Formula & experiment & Functional & Formation enthalpy [eV per atom] \\
\hline
CuAu-type CuInS$_2$ & CuInS2 (I-42d): formation enthalpy = -221.7 kJ/mol & LAK & -0.78 \\